PBE predicts that zinc blende ZnS (+3.6% shear strain between [001] and [110]) has an ε_s of 9. Measurements on unstrained ZnS (sphalerite, F-43m) find a static permittivity of 7.9 (above 1 MHz).

HSE06 predicts that alpha-silicon nitride (-2.25% biaxial strain in the (0001) plane) has a calculated band gap of 6.5 eV. In the lab, unstrained Si3N4 (P31c) shows an optical gap of 5.6 eV (powder, diffuse reflectance edge).

PET-OMat-S (machine-learned potential) gives D022 TaAl3 (I4/mmm) a volume per atom of 16 Å^3/atom. When it is measured, the volume is 15.75 Å³/atom (293 K, diffraction).

PET-OMat-S (machine-learned potential) predicts that SrBaRhO₄ (I4mm) (+1.2% biaxial strain in the (001) plane) has a ΔE vs. the undeformed cell of 2.663 meV/atom and a mean biaxial stress (tension positive) of 2.284 GPa.

GLLB-SC gives MgB2ZrO6 (R-3) (-1.5% biaxial strain in the (0001) plane) a calculated band gap of 7.7 eV.

PBEsol predicts that indium phosphide (P6₃mc) (on the lattice of InAs) has an avg. NN distance r_NN of 2.634 Å and a mean bond length between the P site and its 4 nearest neighbours of 2.637 Å.

MACE-MPA-0 (machine-learned potential) predicts that Au₂Ga (P6₃/mmc) (remark: without LO-TO splitting) has a maximum zone-center phonon frequency (no LO-TO splitting) of 147 cm⁻¹.

MACE-MPA-0 (machine-learned potential) predicts that ZrTaAlC (P63mc) has a volume per atom of 16 Å^3/atom.

SevenNet-l3i5 (machine-learned potential) gives MgFeO₂ (P4/mmm) a volume per atom of 11 Å^3/atom.

r²SCAN predicts that Zr₃WMo₂N₆ (P3m1) (at 10 GPa) has a cell parameter a of 2.960 Å, a unit cell dimension c of 17.14 Å, a volumetric mass density of 9.365 g/cm^3, an avg. NN distance r_NN of 2.209 Å, a minimum first-shell distance around Mo of 2.171 Å and a maximum distance from Mo to its first-shell neighbors of 2.217 Å.

MACE-MPA-0 (machine-learned potential) gives LiAg2 (Fd-3m) (-1% biaxial strain in the (001) plane) a ΔE vs. the undeformed cell of 0.768 meV/atom and a mean biaxial stress (tension positive) of -0.619 GPa.

PBE gives MnFe₄Pd₂Ni₃ (P4mm) a cell parameter a of 2.647 Å, a unit cell dimension c of 17.94 Å, a volumetric mass density of 8.817 g/cm^3, an avg. NN distance r_NN of 2.559 Å, a minimum first-shell distance around Fe of 2.511 Å and a maximum distance from Fe to its first-shell neighbors of 2.691 Å.

PBEsol gives tungsten trisulfide (Pm3̄m) a density of states within about 0.2 eV of the Fermi energy of 0.624 states/eV per atom and an average band velocity magnitude at E_F of 5.484 10⁵ m/s.

PET-OMat-S (machine-learned potential) gives MgZnO₂ (R3̄m) (remark: without LO-TO splitting) a maximum zone-center phonon frequency (no LO-TO splitting) of 521 cm⁻¹.

PBEsol predicts that Ta₃WMo₄N₄ (P4mm) has a volume per atom of 12 Å^3/atom.

r²SCAN gives WNbO₄ (Cmmm) (+3% biaxial strain in the (001) plane) a density of states within about 0.2 eV of the Fermi energy of 0.463 states/eV per atom.

GFN1-xTB (tight binding) gives WMoS2Se2 (P-6m2) a calculated band gap of 1.4 eV. As measured, WMoS2Se2 (alloy, P63/mmc) has an optical gap of 1.74 eV (nanostructure, UV-Vis absorbance).

rev-vdW-DF2 predicts that PdWSe4 (P2/m) has a mean bond length between the Pd site and its 6 nearest neighbours of 2.569 Å.

PET-OMAD-S (machine-learned potential) gives Ni₃Sb (P6₃/mmc) (+0.5% biaxial strain in the (0001) plane) a volume per atom of 13 Å^3/atom. When unstrained Ni3Sb (Pmmn) is measured, the volume is 13.02 Å³/atom (diffraction).

PBE predicts that AuNiSn₂ (P6̄m2) (-3.6% biaxial strain in the (0001) plane, other dimensions held) has an avg. NN distance r_NN of 2.602 Å, a minimum first-shell distance around Au of 2.683 Å and a maximum distance from Au to its first-shell neighbors of 3.071 Å.

MACE-MPA-0 (machine-learned potential) gives CsBiNb₂O₇ (P4/mmm) an elastic constant C44 of 18.79 GPa, a Poisson's ratio (Voigt–Reuss–Hill average) of 0.300, a longitudinal wave speed c_L in a polycrystal of 4.549 km s⁻¹, a v_t (polycrystal) of 2.431 km s⁻¹ and a θ_D from the mean sound velocity of 318.7 K.

PBEsol gives Tl₂SeBr₆ (Fm3̄m) a heat of formation of -0.6 eV per atom.

PET-OMat-S (machine-learned potential) predicts that IrNi₃Ge₂Si₂ (Pm) has a heat of formation of -0.4 eV per atom.

LDA predicts that WSeTe (P-6m2) has a calculated band gap of 0.7 eV.